Simulation summary

crystal, space group, system, method, remark, result, observed
V-Cu compound V3Cu2, "I4/mmm, No. 139", "Zn replacing Cu (Zn_Cu), 1 in 10", HSE06, doubtful: it includes the strain energy of another functional's geometry, ΔE_sub -0.21 eV, -
ordered Mg0.5Zn0.5O, "Pmc2_1, No. 26", "neutral O vacancy (V_O) (site 1 of 2), 32-atom cell, from the pure elements", LDA, doubtful: it includes the strain energy of another functional's geometry, defect formation enthalpy ΔHf 5.57 eV, -
Ni-Zn-Ga compound Ni3Zn3Ga, "R-3m, No. 166", "Hg replacing Ga (Hg_Ga), 1 in 4", SCAN+rVV10, -, N(E) within ~0.4 eV of EF 0.431 states/eV per atom, -
BaPd2Al5, Immm, -, HSE06, -, N(E) within ~0.2 eV of EF 0.276 states/eV per atom, -
wolframite-type MgWO4, "P2/c, No. 13", -, HSE06, -, lattice parameter along the a axis 4.689 Å; cell parameter along the b axis 5.683 Å; cell parameter along the c axis 4.928 Å; volumetric mass density 6.883 g/cm^3; mean distance to the closest neighbouring atom 1.872 Å; mean bond length at the W site for 6-fold coordination 1.939 Å, "a = 4.688 Å (single crystal, 293 K, single-crystal X-ray diffraction, on the paper's own axes), density = 6.89 g/cm³"
Ti8AgPdZn2, I4/mmm, -, HSE06, -, atomic volume 16.3 A^3/atom, -
bismuth sulfide (Bi5S8), "F-43m, No. 216", "neutral Bi self-interstitial (Bi_i), 26-atom cell", HSE12, -, N(E) within ~0.4 eV of EF 0.075 states/eV per atom, -
ZrTa2NbN4, P-6m2, "(11-20) surface, 4.5 Å film", HISS, doubtful: it includes the strain energy of another functional's geometry, surface formation energy 2.78 J/m², -
Bi2O2Te, "I4/mmm, No. 139", "I replacing Te (I_Te), 1 in 5", HSE06, -, theoretical max. energy gap near EF 0.588 eV; theoretical highest occupied to lowest unoccupied eigenvalue gap 0.000 eV, -
CsNaSe, P4/nmm, "neutral H interstitial, 24-atom cell, from the pure elements", HSE06, doubtful: it includes the strain energy of another functional's geometry, defect formation enthalpy ΔHf 1.82 eV, -
Fe-Ga compound Fe7Ga3, "P-1, No. 2", "Zn replacing Ga (Zn_Ga) (next to 12 Fe), 1 in 9", PBEsol, -, N(E) within ~0.4 eV of EF 0.734 states/eV per atom; DOS spin polarization near EF -34.23 %; total magnetic moment per cell 46.12 Bohr magnetons; largest local magnetic moment (spin contribution) 2.344 Bohr magnetons, -
cesium indium bromide (CsInBr3), "R-3, No. 148", "(10-10)-oriented surface, 9.4 Å film", LDA, -, valence band maximum below the vacuum level 5.54 eV, -
indium nickel oxide (InNiO3), "R3c, No. 161", "(11-20)-oriented surface, 5.2 Å film", HISS, doubtful: it includes the strain energy of another functional's geometry, surface formation energy 0.95 J/m², -
V-Mo compound V10Mo, "C2/m, No. 12", "(001)-oriented surface, 11.2 Å film", PBEsol, -, N(E) within ~0.2 eV of EF 1.507 states/eV per atom, -
Mo-Ru compound Mo2Ru5, "R-3m, No. 166", "(10-11)-oriented surface, 9.3 Å film", EV93, -, N(E) within ~0.2 eV of EF 1.294 states/eV per atom, -
glaserite-type Rb3NaRu2O8, -, "neutral Rb self-interstitial (Rb_i), 28-atom cell, from the pure elements", PBEsol, -, defect formation enthalpy ΔHf 1.73 eV, -
scandium nickel silicide (ScNiSi3), "Cmmm, No. 65", "(100)-oriented surface, 5.7 Å film", BEEF-vdW, -, N(E) within ~0.2 eV of EF 0.521 states/eV per atom, -
Nb-Pt compound NbPt2, "I4/mmm, No. 139", "(110)-oriented surface, 7.2 Å film", HISS, doubtful: it includes the strain energy of another functional's geometry, surface formation energy 2.01 J/m², -
Ni-Cu-Ag compound Ni4CuAg, "P-1, No. 2", -, PBEsol+DMFT, -, largest local d moment surviving at long times in the paramagnet 0.343 Bohr magnetons; largest equal-time local magnetic moment of any d shell 1.016 Bohr magnetons; mass enhancement m*/m 2.452, -
MgY2ZnCd3, Cm, -, r2SCAN, -, atomic volume 23.1 A^3/atom, -
Sc3RuGa2Al2Zn, "Amm2, No. 38", -, r²SCAN+SOC, -, formation enthalpy -0.65 eV atom⁻¹, -
Ir-Ni-Cu compound IrNiCu2, "P4mm, No. 99", -, HSE06, doubtful: it includes the strain energy of another functional's geometry, formation enthalpy 0.16 eV atom⁻¹, -
Sc-Co-Pd compound Sc3Co2Pd, "P4/mmm, No. 123", "(110)-oriented surface, 4.4 Å film", LDA, -, net magnetic moment μ 0.00 Bohr magnetons per atom, -
Sc-Ir-Co compound Sc3Ir2Co, "P-3m1, No. 164", -, PBEsol+DMFT, -, largest local d moment surviving at long times in the paramagnet 0.388 Bohr magnetons; largest equal-time local magnetic moment of any d shell 1.451 Bohr magnetons; mass enhancement m*/m 1.535, -
Sr-Ca-Ag compound SrCaAg, "C2/m, No. 12", "(110)-oriented surface, 12.1 Å film", HISS, -, theoretical electronic band gap 0.00 eV, -
Nb-Co-Ni-Al compound NbCoNiAl, "F-43m, No. 216", "neutral Ni vacancy (V_Ni), 32-atom cell, from the pure elements", PET-OMat-S (machine-learned potential), -, defect formation enthalpy ΔHf 0.78 eV, -
Cd3ZnSe3Te, Cm, "(010) surface, 10.7 Å film", PBEsol, -, surface formation energy 0.26 J/m², -
Sc-Sn-Bi compound Sc5SnBi4, "I4/m, No. 87", -, r2SCAN, -, formation enthalpy -0.78 eV atom⁻¹, -
Al3Ga5P2Sb6, Pm, -, LDA, -, N(E) within ~0.4 eV of EF 0.053 states/eV per atom, -
niobium cobalt germanide (NbCoGe), "Pnma, No. 62", -, SevenNet-l3i5 (machine-learned potential), -, atomic volume 14.3 A^3/atom, -
silver mercury indium sulfide (AgHg2InS4), "Cm, No. 8", "Sb replacing Hg (Sb_Hg) (site 1 of 2), 1 in 8", r²SCAN+D3(BJ), -, theoretical max. energy gap near EF 0.429 eV; theoretical highest occupied to lowest unoccupied eigenvalue gap 0.000 eV, -
nickel indium tin sulfide (Ni3InSnS2), "R-3m, No. 166", "Zn replacing In (Zn_In), 1 in 4", HSE06, -, N(E) within ~0.4 eV of EF 0.288 states/eV per atom, -